PBEsol predicts that tetragonal pentatantalum trisilicide has a volume of 15.6 Å³ per atom. In the lab, it shows a volume of 15.44 Å³/atom (diffraction).

HSE06 gives LiSeO2F (space group P21/m, No. 11) an electron effective mass of 2.75 electron masses.